CaGa4(100) surface (space group I4/mmm), 10.8 Å thick film by DFT-PBEsol -> calculated band gap 0.00 eV
BaBePH(11-20) surface (space group P3m1), 6.0 Å thick film by rVV10+SOC -> calculated band gap 1.07 eV
Ni3CuAl2(100) surface (space group Cmmm), 3.5 Å thick film by HSE12s -> calculated band gap 0.00 eV
Sc3HfC2S2 (space group P3m1) by HISS -> calculated band gap 0.00 eV
Hf2AsP (space group R3m), (11-20) surface, 5.5 Å film by r2SCAN+SOC -> calculated band gap 0.00 eV
Ba2CdSb2(100) surface (space group Cmc21), 7.3 Å thick film by HSEsol -> calculated band gap 0.83 eV
Hf2Ti3CN4(110) surface (space group I4mm), 6.5 Å thick film by HSEsol -> calculated band gap 0.00 eV
SmNbO4 (space group C2/c) by DFT-HSE06 -> calculated band gap 4.30 eV [measured: band gap 4.95 eV (monoclinic fergusonite, powder, UV-vis diffuse reflectance)]
BaMg2Au, (001) film, about 13 Å thick (on the ordered crystal's own axes) by DFT-HSE06 -> calculated band gap 0.00 eV
MnFe3Co, thin (010)-oriented layer, thickness ≈ 8 Å, indices referred to the ordered cell by DFT-PBEsol -> calculated band gap 0.00 eV
TaMo3 (space group P4/nmm), (100) surface, 9.5 Å film by r2SCAN+SOC -> calculated band gap 0.00 eV
RuZn2Si(10-10) surface (space group P63/mmc), 10.3 Å thick film by DFT-r2SCAN -> calculated band gap 0.00 eV
RbGeSbBr6(11-20) surface (space group P312), 3.6 Å thick film by sX-LDA -> calculated band gap 2.69 eV
ScAuZnAl, thin (110)-oriented layer, approximately 9 Å thick by DFT-PBEsol -> calculated band gap 0.00 eV
half-Heusler HfIrAs (space group F-43m) by DFT-r2SCAN -> calculated band gap 0.00 eV
Co3In2O8 (space group C2/m) by HSE12 (remark: doubtful) -> calculated band gap 1.13 eV
BaPb5HfO8 (space group Immm) by HLE17 -> calculated band gap 1.71 eV
Y3CuO6(110) surface (space group P-1), 5.8 Å thick film by HISS -> calculated band gap 3.15 eV
Hf4C2SiGe(11-20) surface (space group P-6m2), 6.5 Å thick film by DFT-PBEsol -> calculated band gap 0.00 eV
LaRhGe(100) surface (space group I41md), 8.7 Å thick film by DFT-HSE06 -> calculated band gap 0.00 eV
Hf2Ni2GaBi (space group I-42d), (010) surface, 8.5 Å film by r2SCAN-L -> calculated band gap 0.00 eV
scheelite-type LiScF4 by DFT (LDA) -> calculated band gap 6.25 eV
Sc3Co2Pd(110) surface (space group P4/mmm), 6.7 Å thick film by DFT-HSE06 -> calculated band gap 0.00 eV
Cs2SrSe2O8 (space group R-3m) by PBE0 -> calculated band gap 6.84 eV
TaW(100) surface (space group P-1), 10.5 Å thick film by DFT-HSE06 -> calculated band gap 0.00 eV
Co6Ga4Sn3Ge (space group C2) by DFT-HSE06 -> calculated band gap 0.00 eV
Pt3TiTeSe7 (space group Cm), sheet, 1 layer by HSE06+D3(BJ) -> calculated band gap 1.02 eV
LuNi, (010) film, about 8 Å thick by DFT-r2SCAN -> calculated band gap 0.00 eV
InP (space group P63/mmc) by DFT-r2SCAN -> calculated band gap 0.00 eV [measured: InP (zincblende, F-43m): band gap 1.42 eV (direct)]
PbS2(001) surface (space group Pnnm), 10.9 Å thick film by DFT-HSE06 -> calculated band gap 0.91 eV
La3Pd2Pt2Ga4 (space group Immm) by mBEEF -> calculated band gap 0.00 eV
Cd5ZnS2Se4(10-10) surface (space group P31m), 12.6 Å thick film by DFT-PBEsol -> calculated band gap 1.42 eV